Computed values

Task: estimate the GGA-PBE result for intermetallic PtSn4 (Ccce, no. 68) (remark: doubtful).
Answer: density of states within about 0.2 eV of the Fermi level 0.339 states/eV per atom

Task: estimate the GGA-PBEsol result for Be3Zn3S4Se2 (Cm) (+1% uniaxial strain along [001], other dimensions held).
Answer: computed band gap 2.6 eV

Q: What does GGA-PBEsol give for intermetallic Ti2TaWAl8 (Imm2, no. 44)?
A: The density of states within about 0.4 eV of the Fermi level is 0.496 states/eV per atom.

Task: estimate the GGA-PBE result for Cu3Al (P4/mmm) (-4.5% uniaxial strain along [001]).
Answer: density of states within about 0.2 eV of the Fermi level 0.301 states/eV per atom and mean Fermi velocity 9.923 10⁵ m/s

Task: estimate the PET-MAD-S 1.6 (machine-learned potential) result for the indium gallium scandium nitride InGa2ScN4 (P3m1, no. 156).
Answer: volume 13 Å³ per atom

Task: estimate the PW91 result for the chromium tungsten hafnium nitride Cr2WHfN4 (P3m1, no. 156) (cell parameters taken from Cr2WMoN4) (remark: doubtful).
Answer: density of states within about 0.4 eV of the Fermi level 0.488 states/eV per atom

Q: What does GGA-PBEsol give for BaSrTi2O6 (Amm2)?
A: The computed smallest direct gap is 2.304 eV.
Experimentally, BaSrTi2O6 (alloy, Pm-3m) has a smallest direct gap of 3.96 eV (film, optical transmittance).

Task: estimate the optB88-vdW result for intermetallic CoPt2Ni (Cm, no. 8).
Answer: formation energy -0.1 eV per atom

Task: estimate the EAM (force field) result for Ag3Al5 (P4/mmm) (+2% biaxial strain in the (001) plane).
Answer: energy relative to the unstrained cell 3.660 meV/atom and mean in-plane stress, positive in tension 1.628 GPa

Q: What does AM05 give for Rb2HgF4 (I4/mmm) (at 1 GPa)?
A: The volume is 20 Å³ per atom.

Q: What does GGA-PBEsol give for the hafnium zirconium titanium oxide HfZrTi2O8 (C222, no. 21) (biaxially strained by -1.5% in the (001) plane)?
A: The energy relative to the unstrained cell is 3.713 meV/atom and the mean in-plane stress, positive in tension is -2.962 GPa.

Task: estimate the DFT-LDA result for Ti3V2CN4 (R-3m, no. 166) (uniaxially strained by -1.2% along [11-20]).
Answer: density of states within about 0.2 eV of the Fermi level 0.481 states/eV per atom, energy relative to the unstrained cell 2.025 meV/atom and uniaxial stress, positive in tension -6.061 GPa

Task: estimate the GGA-PBE result for 2H-silicon carbide.
Answer: volume 10 Å³ per atom
Experiment gives it a volume of 10.34 Å³/atom (diffraction).

Task: estimate the GGA-PBE result for MgCdZn2Te4 (Pm).
Answer: volume 32 Å³ per atom

Task: estimate the r²SCAN result for intermetallic Pd3Cu3Sn2 (R-3m, no. 166) (at 16 GPa).
Answer: volume 14 Å³ per atom

Q: What does GGA-PBEsol give for KLaZrTiO6 (I-4) (-1.5% biaxial strain in the (001) plane)?
A: The computed band gap is 2.8 eV.

Q: What does GGA-PBEsol give for the tantalum molybdenum selenide Ta2MoSe8 (Cmmm, no. 65)?
A: The density of states within about 0.4 eV of the Fermi level is 0.583 states/eV per atom.

Task: estimate the rev-vdW-DF2 result for Ge3SO6 (P21/m, no. 11).
Answer: formation energy -1.3 eV per atom

Q: What does HSE06@PBE give for the lead aluminum niobium oxide Pb2AlNbO6 (Pmm2, no. 25) (biaxially strained by -1.5% in the (001) plane)?
A: The computed smallest direct gap is 3.128 eV.

Q: What does rSCAN give for 3R-niobium diselenide (biaxially strained by -4.5% in the (0001) plane)?
A: The density of states within about 0.2 eV of the Fermi level is 0.796 states/eV per atom and the mean Fermi velocity is 2.755 10⁵ m/s.

Task: estimate the MACE-MPA-0 (machine-learned potential) result for intermetallic Zr2CoAuIn (Cmmm, no. 65).
Answer: shear modulus (Hill average) 41.19 GPa and Young's modulus (Hill average) 109.2 GPa

Q: What does GGA-PBE give for CdMnSSe (P3m1, no. 156) (FM ordering)?
A: The lattice constant a is 4.199 Å, the lattice constant c is 6.799 Å, the density is 4.452 g/cm³ and the mean distance to the nearest neighbour is 2.485 Å.

Q: What does r²SCAN give for GaB2As3 (P3m1, no. 156) (cell parameters taken from AlB2As3)?
A: The shear modulus (Hill average) is 84.17 GPa, the Young's modulus (Hill average) is 198.7 GPa, the elastic constant C11 is 217.2 GPa, the elastic constant C12 is 42.84 GPa and the elastic constant C13 is 37.78 GPa.

Task: estimate the DFT-LDA result for WPBr (P-6m2, no. 187).
Answer: density of states within about 0.2 eV of the Fermi level 0.807 states/eV per atom